Simulation summary

1. monoclinic CaSb2O6 (calcium metaantimonate) (space group C2/m), in the CaV2O6 lattice: DFT-PBEsol calculated band gap 1.50 eV [lab value: unstrained CaSb2O6 (layered structure, P-31m): band gap 3.6 eV]
2. HfZrNbTe6 (space group P3m1), -1.6% biaxial strain in the (0001) plane: DFT-HSE06 calculated band gap 0.00 eV
3. Al2PAs (space group P3m1), +3% uniaxial strain along [0001], other dimensions held: DFT (LDA) calculated band gap 1.45 eV
4. tetragonal WRu3Cu2 (space group P4/mmm): DFT-HSE06 calculated band gap 0.00 eV
5. TlSnBr3 (space group R-3), on the lattice of TlSnCl3: DFT (LDA) calculated band gap 2.13 eV
6. cubic LiCu2Ge (space group Fm-3m): DFT-PBEsol calculated band gap 0.00 eV
7. tetragonal Ba4Hf3O10 (space group I4/mmm), [100], [001] shear strain component = +2.25%: DFT-HSE06 calculated band gap 5.16 eV
8. monoclinic MgCdGe2Bi2As2 (space group C2): DFT-HSE06 calculated band gap 0.00 eV
9. TlAgS (space group P-6m2): B3PW91 calculated band gap 0.85 eV
10. hexagonal Zr3Ti3CoSe2 (space group P-62m): r2SCAN+rVV10 calculated band gap 0.00 eV
11. rhombohedral Ni5Pb (space group R32), in the Pd5Pb lattice: DFT-HSE06 (remark: doubtful: the cell isn't fully relaxed) calculated band gap 0.00 eV
12. orthorhombic Mg2CdZnSe4 (space group Amm2): r2SCAN+D3(BJ) calculated band gap 2.16 eV
13. α-divanadium pentoxide, -1.5% isotropic strain within the (100) plane: DFT-HSE06 calculated band gap 3.34 eV [lab value: unstrained V2O5 (Pmmn): band gap 2.23 eV]
14. tetragonal AlBAs2 (space group P-4m2), -1% isotropic strain within the (100) plane: WC calculated band gap 0.27 eV
15. Rb2AuLiSe2 (space group C2/m): DFT-PBEsol calculated band gap 1.77 eV
16. NbV3O10 (space group Pm): HSE06+D3(BJ) calculated band gap 2.88 eV
17. orthorhombic HfMoGe2 (space group Imm2): DFT-HSE06 calculated band gap 0.00 eV
18. trigonal Al4N3P (space group P3m1): HSEsol calculated band gap 0.00 eV
19. monoclinic FrBrCl (space group C2/m), 1 GPa: DD-r2SCANH calculated band gap 4.37 eV
20. trigonal Ti2W7 (space group P-3m1): DFT-HSE06 calculated band gap 0.00 eV
21. monoclinic BaWAs3 (space group C2/m), 3 GPa: DFT-PBEsol calculated band gap 0.00 eV
22. hexagonal Ti6Si2As (space group P-62m): OFR2 calculated band gap 0.00 eV
23. ScAlN2 (space group Cm), on the lattice of GaAlN2: GLLB-SC calculated band gap 5.84 eV
24. monoclinic SrAl2O4 (strontium monoaluminate) (space group C2), -1.5% isotropic strain within the (010) plane: r2SCAN+D4 calculated band gap 4.98 eV [lab value: unstrained SrAl2O4 (P21): band gap 6.5 eV]
25. Sn7GeAs8Se8 (space group P2), at 2 GPa: DD-r2SCANH calculated band gap 1.70 eV
26. trigonal CaMg2P2O8 (space group P-3), in the SrMg2P2O8 lattice: mBEEF calculated band gap 5.55 eV
27. orthorhombic Sc2Si (space group Cmcm): DFT-r2SCAN calculated band gap 0.00 eV
28. rhombohedral Na2SrPbBr6 (space group R3): DFT-HSE06 calculated band gap 4.82 eV
29. tetragonal PbCdSe2 (space group P4/nmm): r2SCAN+rVV10 calculated band gap 0.26 eV
30. rhombohedral BiSbSe3 (space group R3m), 3 GPa: r2SCAN+D3(BJ) (remark: doubtful: the gap is so narrow that the bands may be crossed or inverted) calculated band gap 0.12 eV
31. BaCaGeBi (space group Pmmm): DFT-r2SCAN calculated band gap 0.00 eV
32. cubic MnGa4 (space group Im-3m), 4 GPa: DFT-PBEsol calculated band gap 0.00 eV [lab value: MnGa4 (Im-3m) at ambient pressure: band gap 0 eV (a metal, no gap)]